Calculated properties

* MgK6Si8 (Pa-3, #205): r2SCAN E_f -0.10 eV/atom
* K2NiPdF6 (P4/mbm): r2SCAN+U E_f -2.40 eV/atom
* TiLiCl4 (I-4m2, #119): r2SCAN+rVV10 E_f -1.96 eV/atom
* diaspore (aluminium oxide hydroxide) (Pnma, #62): PBE E_f -2.27 eV/atom [experimental value: formation enthalpy = -1003 kJ/mol (powder, calorimetry of the decomposition)]